AgCN4H4 (P-1): calculated and measured properties

Volume. Calculations give 9.33 Å³/atom with r2SCAN+rVV10. In the lab it is 10.33 Å³/atom (298 K, diffraction).